{"compound": "Cd3GeS4", "space_group": "R3m", "method": "MACE-MPA-0 (machine-learned potential)", "formation energy from the elements [eV per atom]": -0.45}
{"compound": "Ca4GeN4", "space_group": "P21/c", "method": "DFT (LDA)", "remark": "doubtful: it includes the strain energy of another functional's geometry", "formation energy from the elements [eV per atom]": -1.16}
{"compound": "Cu2Al3", "space_group": "P-3m1", "method": "PET-MAD-S 1.6 (machine-learned potential)", "formation energy from the elements [eV per atom]": -0.19}
{"compound": "HfTi4N5", "space_group": "Immm", "method": "DFT (PBEsol)", "formation energy from the elements [eV per atom]": -1.94}
{"compound": "ZrTa2Si6", "space_group": "C222", "method": "DFT (PBE)", "formation energy from the elements [eV per atom]": -0.51}
{"compound": "LaY3Se4", "space_group": "Pm-3m", "method": "vdW-DF", "formation energy from the elements [eV per atom]": -1.82}
{"compound": "silver fluorosulfate (AgSO3F)", "space_group": "C2/m", "method": "PBE+D3(BJ)", "formation energy from the elements [eV per atom]": -1.19}
{"compound": "PtPd2", "space_group": "I4/mmm", "method": "MACE-MPA-0 (machine-learned potential)", "formation energy from the elements [eV per atom]": -0.02}
{"compound": "Ti2CrN3", "space_group": "I4/mmm", "method": "DFT (PBE)", "formation energy from the elements [eV per atom]": -1.31}
{"compound": "Si8Ge3C3Sn2", "space_group": "P3m1", "method": "DFT (PBE)", "formation energy from the elements [eV per atom]": 0.50}
{"compound": "Sr2Li2AlSn", "space_group": "P63mc", "method": "DFT (PBEsol)", "formation energy from the elements [eV per atom]": -0.32}
{"compound": "Al5Ga3Te3Se3S2", "space_group": "Pm", "method": "DFT (r2SCAN)", "remark": "doubtful: it includes the strain energy of another functional's geometry", "formation energy from the elements [eV per atom]": -0.68}
{"compound": "Cu2InAlO4", "space_group": "P-3m1", "method": "SevenNet-0 (machine-learned potential)", "formation energy from the elements [eV per atom]": -1.54}
{"compound": "WMoTe4", "space_group": "C2/m", "method": "PET-OMat-S (machine-learned potential)", "remark": "doubtful: it includes the strain energy of another functional's geometry", "formation energy from the elements [eV per atom]": -0.17}
{"compound": "chalcopyrite zinc silicon arsenide", "method": "PET-OMAD-S+D3(BJ) (machine-learned potential)", "formation energy from the elements [eV per atom]": -0.12, "lab value": "formation enthalpy -92.9 kJ/mol"}
{"compound": "MoFeP", "space_group": "Pnma", "method": "MACE-MPA-0 (machine-learned potential)", "formation energy from the elements [eV per atom]": -0.62}
{"compound": "LaTa3O9", "space_group": "C2/m", "method": "vdW-DF2", "remark": "doubtful: it includes the strain energy of another functional's geometry", "formation energy from the elements [eV per atom]": -3.36}
{"compound": "Ag5CuSn2", "space_group": "Pm", "method": "PBE+D3(BJ)", "remark": "doubtful: it includes the strain energy of another functional's geometry", "formation energy from the elements [eV per atom]": -0.01}
{"compound": "LiNbO3-type magnesium titanate", "method": "DFT (PBEsol)", "formation energy from the elements [eV per atom]": -3.06, "lab value": "MgTiO3 (R-3): formation enthalpy -1570 kJ/mol, or -3.26 eV/atom (298 K, Kubaschewski's thermochemical tables)"}
{"compound": "NbWMoReS8", "space_group": "Pmm2", "method": "r2SCAN+rVV10", "formation energy from the elements [eV per atom]": -0.95}
{"compound": "TeSe", "space_group": "P4/mmm", "method": "PBE+D4", "formation energy from the elements [eV per atom]": 0.01}
{"compound": "LaSnPb2", "space_group": "P4/mmm", "method": "PET-OMat-S (machine-learned potential)", "formation energy from the elements [eV per atom]": -0.48}
{"compound": "Ca2Ir2S5O", "space_group": "Amm2", "method": "DFT (PBE)", "formation energy from the elements [eV per atom]": -1.02}
{"compound": "Sn3Si3Ge2", "space_group": "P1", "method": "SevenNet-0 (machine-learned potential)", "formation energy from the elements [eV per atom]": 0.23}
{"compound": "CoCuAl2", "space_group": "P4/mmm", "method": "DFT (LDA)", "remark": "doubtful: it includes the strain energy of another functional's geometry", "formation energy from the elements [eV per atom]": -0.44}
{"compound": "CsAuBr3 perovskite", "space_group": "I4/mmm", "method": "SevenNet-l3i5 (machine-learned potential)", "formation energy from the elements [eV per atom]": -0.99}
{"compound": "corundum-type indium oxide", "space_group": "R-3c", "method": "DFT (LDA)", "remark": "doubtful: it includes the strain energy of another functional's geometry", "formation energy from the elements [eV per atom]": -1.90, "lab value": "formation enthalpy -925.92 kJ/mol (α, 298 K)"}
{"compound": "Ge2SbScSe5", "space_group": "P3m1", "system": "sheet, 1 layer", "method": "r2SCAN+rVV10", "remark": "doubtful: it includes the strain energy of another functional's geometry", "formation energy from the elements [eV per atom]": -0.65}
{"compound": "Ta2Mo", "space_group": "Fmmm", "method": "SCAN", "remark": "doubtful: it includes the strain energy of another functional's geometry", "formation energy from the elements [eV per atom]": -0.07}
{"compound": "LiMg2", "space_group": "P63/mmc", "method": "DFT (PBE)", "formation energy from the elements [eV per atom]": -0.04}
{"compound": "Li4WO4", "space_group": "I4/m", "method": "DFT (PBE)", "formation energy from the elements [eV per atom]": -1.96}
{"compound": "G-phase Ta6Ni16Si7", "method": "DFT (PBE)", "remark": "doubtful: it includes the strain energy of another functional's geometry", "formation energy from the elements [eV per atom]": -0.59}